Computed values

CdO (Fm-3m), (001) surface, 11.8 Å film / DFT-PBE / calculated E_gap: 0.00 eV; vs observed: bulk CdO (Fm-3m): band gap = 0.8 eV
Rb2PdAgF6 (No. 139) / DFT-PBEsol / calculated E_gap: 0.00 eV
Li2O (No. 225) / PBE0@PBE / calculated E_gap: 7.36 eV; vs observed: band gap = 8.0 eV
Pt4Te3SSe4, sheet / DFT-HSE06 / calculated E_gap: 1.62 eV
AuPb2Sn2 (No. 41) / DFT-PBEsol / calculated E_gap: 0.00 eV
Ga3NSb2 (No. 119), (100) surface plane, 5.8 Å film / DFT-r2SCAN / calculated E_gap: 0.00 eV
Pb9Cd3SeS5Te6 (No. 8) / DFT-r2SCAN / calculated E_gap: 0.89 eV
SnBiSbTe4 (No. 12) / DFT-r2SCAN / calculated E_gap: 0.00 eV